Ta2NS (Amm2, orthorhombic), uniaxial strain ε = +1.2% along [010] / PET-OMAD-S (machine-learned potential) / volume 14 Å³ per atom
ordered W0.75Mo0.25S0.5Se1.5 (Pm, monoclinic), uniaxial strain ε = +1.5% along [010] / GFN1-xTB (tight binding) / volume 19 Å³ per atom
MgZn2O3 (Imm2, orthorhombic), (001)-plane biaxial strain: +1% / rigid-ion Morse (force field) / volume 12 Å³ per atom
W3NbS4Se4 (P-6m2, hexagonal) / GFN1-xTB (tight binding) / volume 18 Å³ per atom
ordered CrW0.5Mo0.5N2 (P3m1, trigonal), (0001)-plane biaxial strain: +0.8% / LDA / volume 9 Å³ per atom
Hf2CoPt2Si4 (Imm2) / PBE / volume 17 Å³ per atom
HfTiCN (P4/mmm, tetragonal) / PET-OMAD-S (machine-learned potential) / volume 11 Å³ per atom
Heusler LiAg2In (Fm-3m, cubic) / LDA / volume 17 Å³ per atom [experimental value: volume 17.72 Å³/atom (diffraction)]
ordered Sc0.75Ga0.25N (P4/mmm, tetragonal) / PBE / volume 11 Å³ per atom
CuGaW2O8 (P2), -2% uniaxial strain along [100] / PET-OMat-S (machine-learned potential) / volume 11 Å³ per atom
stannite copper manganese tin selenide / MACE-MPA-0 (machine-learned potential) / volume 24 Å³ per atom
InGaPI (P4mm, tetragonal) / LDA / volume 26 Å³ per atom